* strontium orthostannate (Sr2SnO4) in Pbam: HSE06 calculated VBM–CBM gap 4.14 eV [lab value: Sr2SnO4 (Cmce): optical gap 4.6 eV (roughly, at an unstated temperature, by optical absorption)]
* Ag8Zn3NiSc4F28 in P-1: HSE06 calculated VBM–CBM gap 4.04 eV
* normal spinel magnesium orthostannate: r2SCAN+U calculated VBM–CBM gap 2.73 eV
* MgZn2(AsO4)2 in P2_1/c: an optimally tuned hybrid with spin-orbit coupling calculated VBM–CBM gap 6.43 eV